1. Nb3AsN (space group #221): PBEsol E_f -0.59 eV per atom
2. MgLaCu2P2 (space group P-3m1): PET-OMat-S (machine-learned potential) shear modulus (VRH average) 41.62 GPa, E_Hill 108.1 GPa, second-order elastic constant C11 195.1 GPa, second-order elastic constant C12 67.07 GPa, second-order elastic constant C13 58.71 GPa, second-order elastic constant C33 97.98 GPa
3. InAlB2N4 (space group #6), -1.5% uniaxial deformation along [001]: MS1 theoretical minimum direct energy gap 2.513 eV
4. Al5N2As3 (space group #160): PBEsol (remark: without LO-TO splitting) ω_max(Γ) 668 1/cm
5. CrCoNi2 (space group #123): r2SCAN E_f 0.12 eV per atom
6. K2Ba2AsP (space group #115): PBEsol second-order elastic constant C33 47.71 GPa, second-order elastic constant C44 9.37 GPa, Hill-averaged Poisson ratio 0.296, speed of sound (longitudinal, polycrystalline) 3.454 km s⁻¹, transverse acoustic velocity vT in polycrystalline form 1.858 km s⁻¹, Debye temperature ΘD from the average sound velocity 185.5 K
7. 4H-SiC (space group P63mc), -1.5% biaxial strain in the (10-10) plane: GFN1-xTB (tight binding) ΔE vs. the undeformed cell 7.386 meV atom⁻¹, mean in-plane stress σ∥ (positive = tensile) -7.095 GPa
8. TiAg2 (space group #63): LDA (remark: not the ground state) electronic DOS in a window of about ±0.2 eV centered on the Fermi energy 0.689 states/eV per atom, degree of spin polarisation around EF 0.21 %, maximum site-projected spin moment 0.337 μB
9. AgAlS2 (space group #156), +0.5% (10-10) biaxial strain: HSE06 theoretical minimum direct energy gap 2.862 eV, ΔE vs. the undeformed cell 0.471 meV atom⁻¹, mean in-plane stress σ∥ (positive = tensile) 0.826 GPa [lab value: unstrained AgAlS2 (I-42d): band gap 3.13 eV (single crystal, room-temperature gap)]
10. gamma-TeO2 (space group #19): LDA (remark: doubtful: it relaxed to a cell whose proportions differ from the given one's by over 8%) average volume per atom 13.8 Å^3/atom [lab value: volume 15.23 Å³/atom (diffraction)]
11. ScAgSe2 (space group #160), -1.5% uniaxial deformation along [0001]: HSE06 theoretical minimum direct energy gap 2.615 eV
12. stannite Cu2HgSnTe4: HSE06 average volume per atom 30.5 Å^3/atom
13. Cu2MnSnS4 (space group #82), constrained to the Cu2MgSnS4 lattice: r2SCAN maximum site-projected spin moment 4.273 μB [lab value: unstrained Cu2MnSnS4 (I-42m): ordered moment 4.28 μB (single crystal, for Mn, 2 K, single-crystal neutron diffraction)]
14. RbAgCdTe2 (space group I-4m2): r²SCAN+D4 mh* (harmonic average over directions) 0.946 m_0
15. Fe2Pd3Cu (space group #123): SevenNet-l3i5 (machine-learned potential) lowest ω_opt(Γ) (< 0 if imaginary) 63.26 1/cm
16. In2AlGaAs2Sb2 (space group #6): PBEsol average volume per atom 28.4 Å^3/atom